Compound, Space group, experiment, Theory, Volume [Å³/atom]
AlB2-type CrB2, P6/mmm, volume 7.82 Å³/atom (diffraction), r2SCANh, 7.9
cubic boron nitride, -, volume 5.91 Å³/atom (diffraction), GGA-PBEsol, 5.9
cadmium iron oxide spinel ferrite, -, -, revPBE+D3, 12.0
ScOs2, P63/mmc, -, GGA-PBE, 16.8
rock-salt vanadium(III) nitride, Fm-3m, volume 8.77 Å³/atom (diffraction), BEEF-vdW, 8.8
Mg2GeSe4, Pnma, -, r²SCAN, 24.1
SnGaKSe4, I222, -, HSE, 33.0
monoclinic nickel diphosphide, C2/c, volume 14.59 Å³/atom (diffraction), MS2, 14.5